{"compound": "Ga₃FeLa", "space_group": "I4mm", "method": "PET-OMat-S (machine-learned potential)", "remark": "doubtful: it relaxed to a cell whose proportions differ from the given one's by over 8%", "cell volume per atom [A^3/atom]": 19.6}
{"compound": "Pt₂V₂TiTa₃", "space_group": "I4mm", "method": "DFT-PBEsol", "cell volume per atom [A^3/atom]": 15.6}
{"compound": "C₂₈H₂₄N₂O₄S₄", "space_group": "P1̄", "system": "at 2 GPa", "method": "r2SCAN+D3(BJ)", "cell volume per atom [A^3/atom]": 9.1, "measured": "C28H24N2O4S4 (P-1) at ambient pressure: volume 10.78 Å³/atom (296 K, diffraction)"}
{"compound": "T-phase bismuth iron oxide", "system": "-1.2% uniaxial strain along [110]", "method": "r2SCAN+rVV10", "cell volume per atom [A^3/atom]": 12.9, "measured": "unstrained BiFeO3 (R3c): volume 12.47 Å³/atom (295 K, diffraction)"}
{"compound": "Pt₈Sc₂As", "space_group": "P4/mmm", "method": "OFR2", "cell volume per atom [A^3/atom]": 15.9}
{"compound": "In₆Co", "space_group": "P4/mmm", "system": "-1% uniaxial strain along [100]", "method": "DFT-PBEsol", "cell volume per atom [A^3/atom]": 22.5}
{"compound": "NbWMn2", "space_group": "P4/mmm", "system": "P4/mmm order with 33% unlike pairs", "method": "DFT-r2SCAN", "cell volume per atom [A^3/atom]": 13.7}
{"compound": "Pb5ZnSe6", "space_group": "C2/m", "system": "+2% uniaxial strain along [001]", "method": "DFT-PBEsol", "cell volume per atom [A^3/atom]": 27.0}